DFT results

crystal & space group & system & method & result & expt. \\
\hline
C₃₀H₁₈ & No. 15 & at 2 GPa & r2SCAN+D3(BJ) & volume per atom 9.0 Å³/atom & C30H18 (C2/c) at ambient pressure: volume 10.65 Å³/atom (296 K, diffraction) \\
MoCr₆Nb & No. 123 & - & PBEsol & mass per unit volume 8.317 g cm⁻³; average nearest-neighbour interatomic distance 2.527 angstrom; a-axis length 4.133 angstrom; c 5.854 angstrom; mean distance between the chromium site and the 8 closest atoms 2.532 angstrom & - \\
diarsenic triselenide (As₂Se₃) & No. 12 & uniaxial strain ∥ [010]: +1% & HSE06+D3 & theoretical minimum direct band gap 1.097 eV; energy relative to the unstrained structure 0.747 meV atom⁻¹; uniaxial stress σ (positive in tension) 0.966 GPa & unstrained As2Se3 (phase not stated): smallest direct gap 2.2 eV (single crystal, optical absorption and photoconduction) \\
BeSiSb₂ & No. 38 & - & SevenNet-l3i5 (machine-learned potential) & volume per atom 24.8 Å³/atom & - \\